DFT results

| Crystal | Symmetry | System | observed | Method | Average volume per atom [Å3/atom] |
|---|---|---|---|---|---|
| rhombohedral Sc2Ga2AlN5 | R3m, no. 160 | - | - | GGA-PBEsol | 9.9 |
| hexagonal VAl | P-6m2, no. 187 | ε_biax = +1.5% in the (0001) plane | - | GGA-PBEsol | 14.5 |
| orthorhombic RbLuTi2O6 | Amm2, no. 38 | - | - | MACE-MPA-0 (machine-learned potential) | 12.4 |
| monoclinic ordered Hf0.125Ti0.875Si | Pm, no. 6 | ε_biax = -3% in the (001) plane | - | PET-OMat-S (machine-learned potential) | 14.8 |
| orthorhombic FePtNi6 | Pmm2, no. 25 | ε_biax = +1.5% in the (001) plane | - | EAM (force field) | 11.3 |
| GaAlN2 | P3m1 | - | - | LAK | 11.1 |
| trigonal TiSi5C6 | P3m1, no. 156 | uniaxial strain ε = -0.5% along [11-20] | - | GGA-PBEsol | 10.8 |
| Na3As-type sodium antimonide | - | - | volume 29.48 Å³/atom (diffraction) | GGA-PBEsol | 29.0 |